DFT results

Hg2ZnTe3 (C2), under uniaxial strain of -0.5% in the [001] direction / LDA / calculated Eg (direct) 0.652 eV
InP / PBEsol+D3 / calculated Eg (direct) 0.691 eV; vs experiment: band gap = 1.34 eV (zinc blende, 300 K)
CdZnSn2O6 (R3), +1% isotropic strain within the (0001) plane / PBE0@PBE / calculated Eg (direct) 3.358 eV
Cs2ScInI6 (Fm-3m) / LDA / calculated Eg (direct) 1.955 eV
CSn2N4 (Pm) / HSE06@PBE / calculated Eg (direct) 0.852 eV
InGa3As4 (P-43m) / GW (G0W0 from PBE) / calculated Eg (direct) 0.867 eV; vs experiment: In0.25Ga0.75As (alloy, F-43m): band gap = 1.18 eV (film, strained on GaAs, optical measurement)
In2Sc3Al3N8 (Pm) / PBEsol / calculated Eg (direct) 1.778 eV
WMoS2Te2, atomically thin sheet, biaxial in-plane strain ε = +1% / HSE06@PBE / calculated Eg (direct) 1.554 eV
Be3ZnO4 (I-42m), +1% isotropic strain within the (001) plane / PBE0@PBE / calculated Eg (direct) 7.031 eV
W3MoS5Se3 (Pm) / GLLB-SC / calculated Eg (direct) 1.771 eV
RbAu (Pm-3m), +2.25% biaxial strain in the (001) plane, other dimensions held / revPBE+D3(BJ) / calculated Eg (direct) 1.981 eV
Ba2YTaO6 (P4/mmm), under uniaxial strain of +2% in the [110] direction / HSE06@PBE / calculated Eg (direct) 4.289 eV; vs experiment: unstrained Ba2YTaO6 (Fm-3m): band gap = 4.6 eV (powder, diffuse reflectance)
Zn4GeSiO8 (I-4) / HSE03 / calculated Eg (direct) 4.131 eV
WMo3S3Se5 (P3m1), strained +4.5% in shear between [0001] and [1-100] / PBE / calculated Eg (direct) 0.472 eV
anatase TiO2 (I41/amd) / GW (G0W0 from PBE) / calculated Eg (direct) 3.945 eV; vs experiment: smallest direct gap = 3.5 eV (anatase)
LiGaO2 (P4/mmm) / GW (G0W0 from PBEsol) / calculated Eg (direct) 3.580 eV; vs experiment: LiGaO2 (orthorhombic, Pna21): band gap = 5.6 eV